Within r2SCAN+rVV10, C5H5NIBr in P-1 is found to have a cell volume per atom of 14.1 Å3/atom. Measurements on it find a volume of 14.92 Å³/atom (295 K, diffraction). Within r2SCAN+rVV10, At1 Br2 La1 in P2<sub>1</sub>/m, no. 11 is found to have a cell volume per atom of 34.0 Å3/atom. InSnBr2F in P21/m was studied in r2SCAN+rVV10, where its cell volume per atom equals 27.4 Å3/atom. Hf1 Mn2 in P6<sub>3</sub>/mmc, no. 194 was studied in r2SCAN meta-GGA, where its cell volume per atom equals 15.8 Å3/atom. As measured, Hf1 Mn2 (P63/mmc) has a volume of 14.79 Å³/atom (diffraction). Within r2SCAN meta-GGA, LaPt2P2 in I4/mmm is found to have a cell volume per atom of 18.0 Å3/atom. Ag1 Mg4 Pd1 in F-43m, no. 216 was studied in r2SCAN meta-GGA, where its cell volume per atom equals 19.0 Å3/atom. Ag1 Hf4 N2 in Cmcm, no. 63 was studied in r2SCAN meta-GGA, where its cell volume per atom equals 15.4 Å3/atom. Nb1 Zn12 in I4/mmm, no. 139 was studied in r2SCAN meta-GGA, where its cell volume per atom equals 14.2 Å3/atom. Within r2SCAN+rVV10, Cs1 Lu1 Se2 in P6<sub>3</sub>/mmc, no. 194 is found to have a cell volume per atom of 30.5 Å3/atom. Pt5 Sc4 Ti1 in P4/mmm, no. 123 was studied in r2SCAN meta-GGA, where its cell volume per atom equals 17.4 Å3/atom. Ag1 Au1 Ga1 Mn1 in P-4m2, no. 115 was studied in r2SCAN meta-GGA, where its cell volume per atom equals 16.3 Å3/atom. O9 P2 Pb4 in P2<sub>1</sub>/c, no. 14 was studied in r2SCAN meta-GGA, where its cell volume per atom equals 16.1 Å3/atom. Measurements on it find a volume of 15.75 Å³/atom (diffraction). Al2 Au3 Cu1 in Imma, no. 74 was studied in r2SCAN meta-GGA, where its cell volume per atom equals 15.4 Å3/atom. Within r2SCAN meta-GGA, Co3 Nb2 Pt4 in C2/m, no. 12 is found to have a cell volume per atom of 14.4 Å3/atom. C12H17NO4S in P21 was studied in r2SCAN+rVV10, where its cell volume per atom equals 8.9 Å3/atom. Within r2SCAN meta-GGA, Au2 La3 Sn4 in C2/m, no. 12 is found to have a cell volume per atom of 28.1 Å3/atom.